Calculated properties

formula	space group	theory	low-frequency dielectric constant	measured
trirutile-type Li$_2$TiF$_6$	-	r2SCAN+rVV10	8.1	-
BeTe	F$\bar{4}$3m	DFT-r2SCAN	8.2	-
ReO3-type CaZrF$_6$	-	DFT-r2SCAN	5.4	-
Na$_2$SiO$_3$	Cmc2$_1$	DFT-HSE06	5.4	-
elpasolite Cs$_2$KAlF$_6$	Fm$\bar{3}$m	DFT-r2SCAN	6.3	-
K$_2$GeF$_6$	P$\bar{3}$m1	r2SCAN+rVV10	5.7	-
cubic MgZrF$_6$	-	DFT-PBEsol	5.6	-
Li$_2$GeO$_3$	Cmc2$_1$	DFT-HSE06	6.5	static permittivity 6.36 (powder, Hakki-Coleman microwave resonator)
K$_2$TiO$_3$	Cmcm	DFT-HSE06	14.8	-
Na2TiF6	P321	r2SCAN+rVV10	5.7	-
Cs2InAlF6	Fm-3m	DFT-r2SCAN	13.4	-
Sr$_2$SbI	R$\bar{3}$m	r2SCAN+rVV10	10.9	-